compound, space group, case, theory, remark, volume per atom [A^3/atom], measured
LaAgIn5, P4/mmm, -, r2SCAN+SOC, -, 26, -
SnPb2Si13, P-42m, -1.2% biaxial strain in the (001) plane, SG4, -, 22, -
HgZn5STe3Se2, Pm, -, PET-OMat-S (machine-learned potential), -, 27, -
Ag2Zn3In3, R32, -, hybrid DFT (HSE06), -, 19, -
YInOTe2, P4/nmm, -, MACE-MPA-0 (machine-learned potential), -, 27, -
L10 NiFe, P4/mmm, -, PET-OMat-S (machine-learned potential), not the ground state, 11, volume = 11.49 Å³/atom (diffraction)
Ag3VO4, I-42m, -, DFT-PBEsol, -, 15, "Ag3VO4 (C2/c): volume = 14.58 Å³/atom (100 K, diffraction)"
SrAu3Ga, P4/nmm, -, SevenNet-0 (machine-learned potential), -, 23, -
TaAg8, I4/mmm, pressure: 2 GPa, EAM (force field), -, 17, -
CaAuMg3, I4mm, -, MACE-MPA-0 (machine-learned potential), -, 25, -
In3Ga3P5As, P3m1, -, DFT-PBEsol, -, 23, -
BaAg2SiSe2Te2, Fmm2, +2% uniaxial strain along [001], PET-OMAD-S (machine-learned potential), -, 28, -